First-principles data

- Ta3TiC4 [P4/mmm], Mg substituting for Ti, 1 in 4: DFT (PBEsol) density of states within about 0.4 eV of the Fermi energy 0.273 states/eV per atom
- ordered InTe$_{0.5}$S$_{0.5}$, free-standing 2D crystal: r2SCAN meta-GGA ΔE$_{f}$ -0.56 eV/atom
- InAgGe$_{2}$O$_{6}$ [R$\bar{3}$]: MACE-MPA-0 (machine-learned potential) bulk elastic modulus 75 GPa
- r-boron nitride [R3m], free-standing 2D crystal, 3 layers thick: rev-vdW-DF2 nearest-neighbor distance averaged over all atoms 1.449 Å, thickness between the outermost atoms 6.545 Å, average spacing between neighboring layers 3.272 Å
- dihafnium sulfide [P6$_{3}$/mmc]: PET-OMAD-S (machine-learned potential) cell volume per atom 18.9 Å3/atom
- Ga$_{5}$InP$_{3}$Sb$_{2}$As [Pm]: PW91 ΔE$_{f}$ -0.27 eV/atom
- beryllium zinc selenide BeZnSe$_{2}$ [P3m1]: DFT (PBE) lattice parameter along the a axis 3.849 Å, c-axis length 6.374 Å
- (11$\bar{2}$0) Ti$_{2}$CN surface [R$\bar{3}$m], 9.1 Å thick: DFT (PBE) E$_{vac}$ − E$_{F}$ 3.63 eV
- VMoS$_{3}$Te [P3m1], neutral sulfur-on-molybdenum antisite, 24-atom cell, chemical potentials of the pure elements: PET-OMat-S (machine-learned potential) (remark: doubtful: it includes the strain energy of another functional's geometry) defect formation energy 4.17 eV
- ordered MoSe$_{1.5}$Te$_{0.5}$ [Pmm2]: PBE+D3(BJ) bulk elastic modulus 53 GPa
- SiGe$_{2}$C [P$\bar{4}$m2], indium substituting for silicon, 1 in every 8 substituted: rSCAN density of states within about 0.4 eV of the Fermi energy 0.162 states/eV per atom
- GaB$_{3}$SbP$_{3}$ [R3m]: DFT (PBEsol) cell volume per atom 15.0 Å3/atom
- HfSi$_{2}$N$_{4}$ [Pm]: PET-OMAD-S (machine-learned potential) cell volume per atom 12.2 Å3/atom
- barium magnesium lead antimonide Ba$_{2}$Mg$_{4}$PbSb$_{3}$ [P$\bar{4}$m2]: PET-OMat-S (machine-learned potential) Θ$_{D}$ (elastic) 161.9 K
- Ag-In-Sn compound Ag$_{6}$InSn [P4/mmm]: WC (remark: doubtful: the k-mesh, or the interpolation on it, may be too coarse) density of states within about 0.4 eV of the Fermi energy 0.261 states/eV per atom
- NaCl-type cesium hydride: PET-OMat-S (machine-learned potential) cell volume per atom 33.5 Å3/atom; vs expt.: volume 32.40 Å³/atom (diffraction)
- NiMnAs$_{2}$O$_{6}$ [R3m]: DFT (PBEsol) VRH shear modulus G 48.59 GPa, VRH Young's modulus 126.4 GPa, elastic constant C$_{11}$ 206.6 GPa, elastic constant C$_{12}$ 97.08 GPa, elastic constant C$_{13}$ 59.14 GPa, elastic constant C$_{33}$ 138.7 GPa
- cobalt aluminide, (110)-oriented film, approx. thickness 8 Å, Ru instead of the outermost Al: DFT-LDA density of states within about 0.2 eV of the Fermi energy 1.335 states/eV per atom, spin polarization near E$_{F}$ -4.65 %, max. atomic spin moment m$_{s}$ 1.015 μB
- LaGe2NbO8 [I-4m2]: BLYP cell volume per atom 13.5 Å3/atom
- NbVO5 [Cc], Cl substituting for O (site 5 of 5), 1 in 20: DFT (PBE) (remark: doubtful: it includes the strain energy of another functional's geometry) ΔE$_{sub}$ 1.76 eV
- delta-SnAu [P6$_{3}$/mmc], copper substituting for gold, Cu doping level: 25%: PW91 density of states within about 0.4 eV of the Fermi energy 0.366 states/eV per atom
- Ta-Cu compound TaCu [R$\bar{3}$m]: DFT (PBE) lattice parameter along the a axis 2.802 Å, c-axis length 13.89 Å
- 3C-SiC [F-43m], (110) surface, 9.3 Å film, hydrogen-capped: DFT-LDA E$_{vac}$ − E$_{CBM}$ 3.24 eV
- dimanganese phosphide [P$\bar{6}$2m], tellurium substituting for phosphorus (site 1 of 2), 1 in every 9 substituted: DFT (PBE) lattice parameter along the a axis 6.164 Å, c-axis length 3.291 Å, doped-site bond distance d$_{avg}$, averaged over the 9 nearest neighbours 2.596 Å, lattice volume change on a per-atom basis 4.093 %
- (110) inverse Heusler AlCoMn$_{2}$ surface, 4.0 Å thick: DFT (PBE) E$_{vac}$ − E$_{F}$ 3.98 eV
- HfCd$_{2}$SiO$_{6}$ [Cm]: DFT (PBEsol) ε$_{∞}$ (isotropic average) 4.979, orientationally averaged refractive index in the long-wavelength limit 2.231
- SnSi7 [Pm]: revPBE computed largest eigenvalue gap in the neighborhood of the Fermi level 0.214 eV, computed highest occupied to lowest unoccupied eigenvalue gap 0.214 eV
- (11$\bar{2}$0) ordered In$_{0.5}$Ga$_{0.5}$P$_{0.5}$As$_{0.5}$ surface [R3m], 8.3 Å thick: DFT (PBE) E$_{vac}$ − E$_{CBM}$ 3.92 eV
- rutile MgF2 [P42/mnm], (001) surface, 6.0 Å film: r2SCAN meta-GGA E$_{surf}$ 1.11 J m⁻²
- Au-Zn compound Au$_{3}$Zn [Pm$\bar{3}$m], (111) surface plane, 4.6 Å thick: DFT (PBE) (remark: doubtful: it includes the strain energy of another functional's geometry) E$_{surf}$ 0.55 J m⁻²
- Fe-Co-Ni compound FeCoNi [P3m1]: LAK density of states within about 0.4 eV of the Fermi energy 0.842 states/eV per atom, spin polarization near E$_{F}$ -71.42 %, max. atomic spin moment m$_{s}$ 2.843 μB
- titanium niobium aluminum carbide TiNbAlC [P$\bar{3}$m1], zinc substituting for aluminum, Zn doping level: 25%: DFT (PBEsol) density of states within about 0.4 eV of the Fermi energy 0.411 states/eV per atom